{"formula": "Mg2AlGa3O8", "sg": "R-3m", "xc": "GGA-PBEsol", "minimum optical phonon frequency ω_min at the Γ point (imaginary modes negative) [cm⁻¹]": 133.1, "mean electronic dielectric constant ε∞": 3.585, "directionally averaged long-wavelength refractive index": 1.893, "birefringence (ne − no)": -0.029}
{"formula": "monoclinic GaIn3TeSe3", "sg": "Pm, no. 6", "xc": "DSH", "calculated band gap [eV]": 1.6}
{"formula": "EuAgSeF", "sg": "P4/nmm", "case": "+1% uniaxial strain along [110]", "xc": "GGA-PBEsol", "minimum optical phonon frequency ω_min at the Γ point (imaginary modes negative) [cm⁻¹]": 48.15}
{"formula": "tetragonal TiZr4TaN6", "sg": "P4mm, no. 99", "xc": "HSE", "N(E) within ~0.4 eV of EF [states/eV per atom]": 0.302}
{"formula": "orthorhombic Ga3BNAs3", "sg": "Amm2, no. 38", "xc": "PET-MAD-S 1.6 (machine-learned potential)", "formation enthalpy [eV per atom]": -0.2}
{"formula": "tetragonal GeSi5", "sg": "I-4m2, no. 119", "case": "-1% uniaxial strain along [110]", "xc": "TASK", "calculated band gap [eV]": 0.9}
{"formula": "orthorhombic indium(II) sulfide (InS)", "sg": "Pnnm, no. 58", "case": "-2.4% biaxial strain in the (100) plane", "xc": "GGA-PBEsol", "E_strained − E_unstrained [meV/atom]": 5.159, "average in-plane stress (tensile positive) [GPa]": -1.474}
{"formula": "tetragonal AgMnSc2C", "sg": "P4/mmm, no. 123", "xc": "r²SCAN", "formation enthalpy [eV per atom]": -0.5}
{"formula": "orthorhombic MoCr2Nb2Ta", "sg": "Cmmm, no. 65", "case": "-2.4% biaxial strain in the (010) plane", "xc": "CHGNet 0.3.0 (machine-learned potential)", "atomic volume [Å3/atom]": 15}
{"formula": "cubic Cu6Si2N", "sg": "Fm-3m, no. 225", "xc": "r²SCAN", "formation enthalpy [eV per atom]": 0.3}
{"formula": "trigonal AlGaN2", "sg": "P3m1, no. 156", "case": "+2.4% biaxial strain in the (10-10) plane", "xc": "HSE06+BSE", "589 nm refractive index with excitonic contributions included": 2.355}
{"formula": "BaBi2S4", "sg": "R-3m", "xc": "vdW-DF3-opt1", "atomic volume [Å3/atom]": 27}
{"formula": "orthorhombic VAl3Fe6Si2", "sg": "Cmmm, no. 65", "case": "+1.6% uniaxial strain along [001]", "xc": "PET-OMat-S (machine-learned potential)", "minimum optical phonon frequency ω_min at the Γ point (imaginary modes negative) [cm⁻¹]": 184.2}
{"formula": "Li2SnGeSe3S", "sg": "Cm", "case": "+0.8% biaxial strain in the (100) plane", "xc": "GGA-PBEsol", "remark": "without LO-TO splitting", "maximum zone-center phonon frequency (no LO-TO splitting) [cm⁻¹]": 362}
{"formula": "cubic dicobalt silicide (Co2Si)", "sg": "Fm-3m, no. 225", "case": "+2% biaxial strain in the (001) plane, other dimensions held", "xc": "r²SCAN", "minimum optical phonon frequency ω_min at the Γ point (imaginary modes negative) [cm⁻¹]": 209.5}
{"formula": "rhombohedral CrCu2Br6", "sg": "R-3, no. 148", "case": "on the lattice of Cu2MoBr6", "xc": "HLE17", "N(E) within ~0.2 eV of EF [states/eV per atom]": 0.885, "spin polarization P close to the Fermi level [%]": 81.13, "maximum local spin moment [μB]": 3.452}
{"formula": "tetragonal magnesium boronitride (Mg3BN3)", "sg": "P4/mmm, no. 123", "case": "at 4 GPa", "xc": "r²SCAN", "remark": "without LO-TO splitting", "maximum zone-center phonon frequency (no LO-TO splitting) [cm⁻¹]": 1800}
{"formula": "monoclinic Li2NaI3Br6", "sg": "C2/m, no. 12", "xc": "HSE", "calculated band gap [eV]": 2.1}
{"formula": "hexagonal Ga2TeS", "sg": "P63mc, no. 186", "xc": "PBEsol+D3(BJ)", "minimum optical phonon frequency ω_min at the Γ point (imaginary modes negative) [cm⁻¹]": 24.52}
{"formula": "tetragonal AgPF4", "sg": "P4/mmm, no. 123", "xc": "r²SCAN", "mass per unit volume [g/cc]": 4.784, "nearest-neighbor distance averaged over all atoms [Å]": 2.202, "a-axis lattice constant [Å]": 3.559, "c-axis length [Å]": 5.889, "mean distance between the phosphorus site and the 8 closest atoms [Å]": 2.144}
{"formula": "cubic Na3SeO4H", "sg": "P-43m, no. 215", "xc": "GGA-PBEsol", "static dielectric constant κ": 8}
{"formula": "orthorhombic AlIn2BAs4", "sg": "Amm2, no. 38", "case": "on the lattice of In2AlBP4", "xc": "r²SCAN", "remark": "without LO-TO splitting", "maximum zone-center phonon frequency (no LO-TO splitting) [cm⁻¹]": 608}
{"formula": "tetragonal silver aluminium telluride (AgAlTe2)", "sg": "P-4m2, no. 115", "xc": "PET-OMat-S (machine-learned potential)", "remark": "without LO-TO splitting", "maximum zone-center phonon frequency (no LO-TO splitting) [cm⁻¹]": 328}
{"formula": "tetragonal Zn2SrP2", "sg": "I4/mmm, no. 139", "xc": "HSE03", "atomic volume [Å3/atom]": 20}
{"formula": "hexagonal BaRbP", "sg": "P63/mmc, no. 194", "xc": "GGA-PBEsol", "remark": "without LO-TO splitting", "maximum zone-center phonon frequency (no LO-TO splitting) [cm⁻¹]": 176}
{"formula": "trigonal MoVNb", "sg": "P3m1, no. 156", "xc": "GGA-PBEsol", "resistivity ρ at 300 K [μΩ-cm]": 12}
{"formula": "trigonal AlLi2F6", "sg": "P-3m1, no. 164", "xc": "SevenNet-l3i5 (machine-learned potential)", "bulk modulus [GPa]": 26}
{"formula": "tetragonal SnPt2Rh", "sg": "P4/mmm, no. 123", "xc": "r²SCAN", "atomic volume [Å3/atom]": 16}
{"formula": "alpha-cristobalite GeO2", "sg": "P41212", "case": "-1.5% biaxial strain in the (100) plane", "xc": "r²SCAN", "atomic volume [Å3/atom]": 14, "experiment": "unstrained GeO2 (P42/mnm): volume 9.21 Å³/atom (diffraction)"}
{"formula": "SrCuO6I", "sg": "P312", "case": "+0.75% uniaxial strain along [1-100]", "xc": "GGA-PBEsol", "remark": "doubtful: two programs disagree under PBEsol", "net spin moment [μB/atom]": 0.2}
{"formula": "tetragonal CuMoNb2", "sg": "P4/mmm, no. 123", "xc": "r2SCAN-L", "N(E) within ~0.2 eV of EF [states/eV per atom]": 0.846, "average band velocity magnitude at EF [10⁵ m/s]": 3.317}
{"formula": "trigonal Ge6SSeTe4", "sg": "P3m1, no. 156", "xc": "rVV10", "atomic volume [Å3/atom]": 27}